Computed values

We ran GGA-PBEsol on InAlO3 (R3m) (-1.2% biaxial strain in the (0001) plane) and found that its arithmetic mean of the Voigt and Reuss shear moduli is 90.60 GPa, its VRH Young's modulus is 237.5 GPa, its elastic constant C11 is 326.4 GPa, its elastic constant C12 is 178.0 GPa and its elastic constant C13 is 134.7 GPa.

When HfNiGe (#216) is calculated with vdW-DF2, the theoretical minimum direct energy gap is 1.270 eV.

We ran GGA-PBEsol on CaF2-type cobalt disilicide (pressurized to 8 GPa) and found that its length of lattice vector a is 5.246 Å, its ρ_calc is 5.297 g/cm³, its mean nearest-neighbour distance is 2.271 Å, its shortest bond length from Si to its first coordination sphere is 2.271 Å, its d_max from Si to its first coordination shell is 2.271 Å and its ΔV/V is -3.721 %. Experimentally, CoSi2 (cubic, Fm-3m) at ambient pressure has a density of 4.95 g/cm³. Experimentally, CoSi2 (fluorite type, Fm-3m) at ambient pressure has a = 5.376 Å.

We ran PET-OMAD-S (machine-learned potential) on SnN3 (#166) and found that its arithmetic mean of the Voigt and Reuss shear moduli is 39.22 GPa, its VRH Young's modulus is 103.9 GPa, its elastic constant C11 is 161.3 GPa, its elastic constant C12 is 97.86 GPa, its elastic constant C13 is 44.92 GPa and its elastic constant C33 is 191.7 GPa.

When ordered Ge0.5Si0.5C (#115) ((100) plane strained biaxially by +2%) is calculated with PBEsol on HSE06 bands + SOC (remark: doubtful), the one-third of the trace of the electron mobility tensor at 300 K is 1121 cm²/Vs, the 300 K electron mobility averaged within the strain plane is 1242 cm²/Vs, the electron mobility perpendicular to the strained plane at 300 K is 878.6 cm²/Vs, the direction-averaged hole drift mobility at 300 K is 463.0 cm²/Vs, the mean in-plane hole mobility at 300 K (plane of strain) is 212.1 cm²/Vs and the 300 K hole mobility in the direction normal to the strained plane is 964.9 cm²/Vs.

When Ru (Fm-3m) is calculated with LDA, the average volume per atom is 13.2 Å^3/atom. Experiment gives Ru (P63/mmc) a volume of 13.55 Å³/atom (diffraction).

When GaAl2N3 (#139) is calculated with r²SCAN, the mh* (harmonic average over directions) is 0.732 m_0.

When TiSiO4 (Cmmm) is calculated with rigid-ion Morse (force field), the arithmetic mean of the Voigt and Reuss shear moduli is 128.7 GPa, the VRH Young's modulus is 332.7 GPa, the Hill-averaged Poisson ratio is 0.293, the longitudinal wave velocity of the polycrystalline aggregate is 10.31 km/s, the polycrystalline transverse sound velocity is 5.579 km/s and the Debye temperature from elastic constants is 879.3 K.